BaSr3Mn2Ti2O12 [P63/mmc]; r2SCAN; volume 12.0 Å3/atom
NbY3O7 [R-3m]; r2SCAN; volume 13.0 Å3/atom
spinel In2HgS4; r²SCAN+rVV10; volume 23.1 Å3/atom; vs experiment: volume 22.57 Å³/atom (diffraction)
Al2Ca3Si3O12 [Ia-3d]; r2SCAN; volume 10.4 Å3/atom; vs experiment: volume 10.39 Å³/atom (293 K, diffraction)
SnAgBaLiS4 [I-4]; r2SCAN; volume 24.5 Å3/atom
zinc-blende GaAs [F-43m]; SCAN; volume 22.7 Å3/atom; vs experiment: volume 22.59 Å³/atom (diffraction)
AlCu8 [P-31m]; r2SCAN; volume 11.8 Å3/atom
Zn3WO6 [Pa-3]; r2SCAN; volume 12.1 Å3/atom